crystal	experiment	theory	G0W0 onset energy for rapid impact ionization by hot holes [eV]	electron lifetime τ(E_c + 15 eV) from G_0W_0 [fs]	calculated G₀W₀ bandgap E_g entering the impact ionisation rates [eV]
tetragonal SrTiO₃	band gap = 3.26 eV (perovskite, single crystal, 3 K, optical absorption)	G0W0 from r2SCAN	14.7	1.07	3.67